{"compound": "(111) tetragonal ZnPd3Hf2 surface", "space_group": "#99", "method": "r²SCAN", "surface energy per unit area [J m⁻²]": 1.76}
{"compound": "MnNi5", "space_group": "Cmmm", "method": "OFR2", "magnetization M [μB per atom]": 1.07}
{"compound": "Ti6Si2B", "space_group": "P-62m", "method": "r²SCAN", "intrinsic resistivity at 300 K [μΩ·cm]": 27.9}
{"compound": "cubic VTl3Se4", "space_group": "#217", "method": "r²SCAN+rVV10", "bulk elastic modulus [GPa]": 28}
{"compound": "orthorhombic IrBa2O3", "space_group": "#71", "method": "r²SCAN", "E_form [eV atom⁻¹]": -2.12}
{"compound": "tetragonal CrNb4Si3", "space_group": "#140", "method": "GGA-PBEsol", "bulk elastic modulus [GPa]": 213}
{"compound": "NdTh", "space_group": "R-3m", "method": "r²SCAN+rVV10", "remark": "4f moments left out", "magnetization M [μB per atom]": 0.00}
{"compound": "orthorhombic Cd2AsI", "space_group": "#33", "method": "r²SCAN+rVV10", "mass density [g cm⁻³]": 5.34, "energy relative to the most stable decomposition products [meV atom⁻¹]": 18, "energy of cohesion [eV atom⁻¹]": 2.14}
{"compound": "hexagonal ordered Sc1.5Ga0.5N", "space_group": "#194", "method": "GGA-PBEsol", "intrinsic resistivity at 300 K [μΩ·cm]": 30.0}
{"compound": "(01-12) rhombohedral In2Mg3Se6 surface", "space_group": "#146", "method": "r²SCAN", "surface energy per unit area [J m⁻²]": 0.53}
{"compound": "Sr2Au5Zn5", "space_group": "Cmmm", "system": "(112) surface", "method": "r²SCAN", "surface energy per unit area [J m⁻²]": 0.90}
{"compound": "orthorhombic perovskite AlScO3", "method": "r²SCAN", "elastic shear modulus [GPa]": 132, "E [GPa]": 331, "observed": "shear modulus = 140 GPa (perovskite, isotropic aggregate value)"}
{"compound": "CeV2O5", "space_group": "Pbam", "method": "r²SCAN", "bulk elastic modulus [GPa]": 174}
{"compound": "HfRhGe", "space_group": "P-62m", "method": "Ziman's formula (on r²SCAN's electron-phonon coupling, with PBEsol's spin-orbit correction)", "(1/ρ)(dρ/dT) of the phonon-limited resistivity at 300 K in r2SCAN with any SOC correction [% per K]": 0.348}
{"compound": "triclinic Nb2Cu3O8", "space_group": "#2", "method": "r²SCAN+U", "magnetization M [μB per atom]": 0.00}
{"compound": "monoclinic Ti8C4N3", "space_group": "#12", "method": "GGA-PBEsol", "cell volume per atom [A^3/atom]": 10.2}
{"compound": "Ba3(BO3)P", "space_group": "P63/mmc", "method": "r²SCAN+rVV10", "mass density [g cm⁻³]": 4.73, "energy relative to the most stable decomposition products [meV atom⁻¹]": -35, "energy of cohesion [eV atom⁻¹]": 5.68}
{"compound": "orthorhombic GaCuTeS", "space_group": "#24", "system": "temperature: 300", "method": "Boltzmann equation in r²SCAN+rVV10", "Tr(κ_L)/3 at 300 K from DFT (r2SCAN) and the Boltzmann transport equation [W/m·K]": 5.92, "smallest eigenvalue of the κ_L tensor at 300 K (r2SCAN-BTE) [W/m·K]": 5.46, "κ_L,max/κ_L,min at 300 K (r2SCAN, BTE)": 1.20, "average frequency-normalised phonon linewidth at 300 K (Boltzmann transport, r2SCAN) [%]": 2.40, "Wigner coherence term as a fraction of the total lattice thermal conductivity at 300 K (r2SCAN, Boltzmann transport) [%]": 2.00}
{"compound": "CuZn2InSe4", "space_group": "I-42m", "system": "temperature: 300, mass of: In, mass: 65.4", "method": "Boltzmann equation in the hybrid HSE06, with In's mass set to 65.4", "κ_C/(κ_P + κ_C) at T = 300 K (phonon BTE, HSE06, mass substitution on one element) [%]": 2.04, "four-phonon scattering fraction for heat-carrying phonons at 300 K (BTE, HSE06, one element's mass changed) [%]": 14.2, "κ_L-weighted median phonon MFP at 300 K (HSE06 BTE, one element's atomic mass modified) [nm]": 129.5, "HSE06 phonon BTE thermal conductivity in the a direction at 300 K with a modified mass for one atomic species [W/m·K]": 7.92, "b-axis lattice thermal conductivity κ_lat at 300 K with mass substitution on one element (HSE06, phonon BTE) [W/m·K]": 7.92, "κ_lat,c (300 K, BTE, HSE06, mass substitution on one element) [W/m·K]": 8.25}
{"compound": "orthorhombic PbPd2K", "space_group": "#59", "method": "r²SCAN", "magnetization M [μB per atom]": 0.00}
{"compound": "ScAsO3", "space_group": "Pnma", "method": "TASK", "computed bandgap energy [eV]": 2.87}
{"compound": "triclinic Sn4Al2O11", "space_group": "#2", "system": "temperature: 300, mass of: Sn, mass: 28.1", "method": "Boltzmann equation in r²SCAN+rVV10, with Sn's mass set to 28.1", "off-diagonal share of the phonon thermal conductivity at 300 K from r2SCAN Boltzmann transport with one atomic species assigned a different mass [%]": 3.00, "four-phonon scattering fraction for heat-carrying modes at 300 K from the Boltzmann transport equation with r2SCAN and an altered atomic mass for one element [%]": 5.0, "phonon mean free path at 50% cumulative lattice thermal conductivity at 300 K (BTE, r2SCAN, one element's mass changed) [nm]": 66.2, "κ_L along a at 300 K (BTE, r2SCAN, one element's mass modified) [W/m·K]": 19.92, "κ_L along b at 300 K (r2SCAN, phonon BTE, modified mass for one element) [W/m·K]": 23.59, "c-axis lattice thermal conductivity at 300 K from the Boltzmann transport equation in r2SCAN with the atomic mass of one element altered [W/m·K]": 18.33}
{"compound": "orthorhombic Zn2CdMgO4", "space_group": "#31", "system": "temperature: 300", "method": "r²SCAN", "lattice thermal conductivity along the c axis at 300 K (BTE, r2SCAN) [W/m·K]": 13.01}
{"compound": "monoclinic MoCaO4", "space_group": "#12", "method": "HSE", "cell volume per atom [A^3/atom]": 16.9, "observed": "MoCaO4 (I41/a): volume = 12.99 Å³/atom (298 K, diffraction)"}